First-principles data

Measurements on PtO2 (P-3m1) find a highest zone-centre phonon of 560 cm⁻¹ (α, Eg, highest of Raman-active modes only, Raman scattering). At the r2SCAN+rVV10 level, α-PtO2 in P-3m1, trigonal (remark: without LO-TO splitting) shows a highest Γ-point phonon frequency of 578 cm^-1. In experiments on FeTiO3 (ilmenite, R-3), the highest zone-centre phonon is 681.7 cm⁻¹ (300 K, Raman spectroscopy). According to r2SCAN+U, perovskite FeTiO3 in Pnma, orthorhombic (remark: has imaginary modes; without LO-TO splitting) has a highest Γ-point phonon frequency of 758 cm^-1. According to r2SCAN+U, KTi2F7 in P2/m, monoclinic (remark: without LO-TO splitting) has a highest Γ-point phonon frequency of 557 cm^-1. According to r2SCAN+rVV10, Ca2GeBr6 in P-31m, trigonal (remark: without LO-TO splitting) has a highest Γ-point phonon frequency of 220 cm^-1. According to r2SCAN, MgZn2S3 in Imm2, orthorhombic (remark: without LO-TO splitting) has a highest Γ-point phonon frequency of 363 cm^-1. At the r2SCAN level, FeAs4 in C2/m, monoclinic (remark: without LO-TO splitting) shows a highest Γ-point phonon frequency of 300 cm^-1. According to r2SCAN, NaSbS2 in C2/m, monoclinic (remark: has imaginary modes; without LO-TO splitting) has a highest Γ-point phonon frequency of 321 cm^-1. According to r2SCAN, HfGeO4 in I41/amd, tetragonal (remark: without LO-TO splitting) has a highest Γ-point phonon frequency of 921 cm^-1.